DFT results

| crystal | symmetry | experimental value | method | formation energy per atom [eV per atom] |
|---|---|---|---|---|
| AuRhS2 | C2/m | - | DFT (r2SCAN) | -0.4 |
| NbTc | Fd-3m, no. 227 | - | DFT (r2SCAN) | -0.2 |
| Li2TlAlS4 | I-42m, no. 121 | - | r²SCAN+rVV10 | -1.1 |
| Ca6SiN2Se | R32, no. 155 | - | hybrid DFT (HSE06) | -1.0 |
| Sb3AsO6 | P-1, no. 2 | - | DFT (r2SCAN) | -1.4 |
| BeW2O7 | Pnn2, no. 34 | - | DFT (PBE) | -2.2 |
| tsumoite (bismuth monotelluride) | - | formation enthalpy = -34 kJ/mol (298 K, EMF of concentration cells) | DFT (PBEsol) | -0.2 |
| Pb2FeVO6 | I4mm, no. 107 | - | r²SCAN+U | -1.8 |
| scheelite hafnium germanate | - | - | r²SCAN+rVV10 | -2.9 |
| Cs2AuScI6 | Fm-3m | - | r²SCAN+rVV10 | -1.2 |
| BaGaO(BO3) | P3, no. 143 | - | DFT (r2SCAN) | -2.6 |
| Ca2BeAs2 | P-6m2, no. 187 | - | r²SCAN+rVV10 | -0.9 |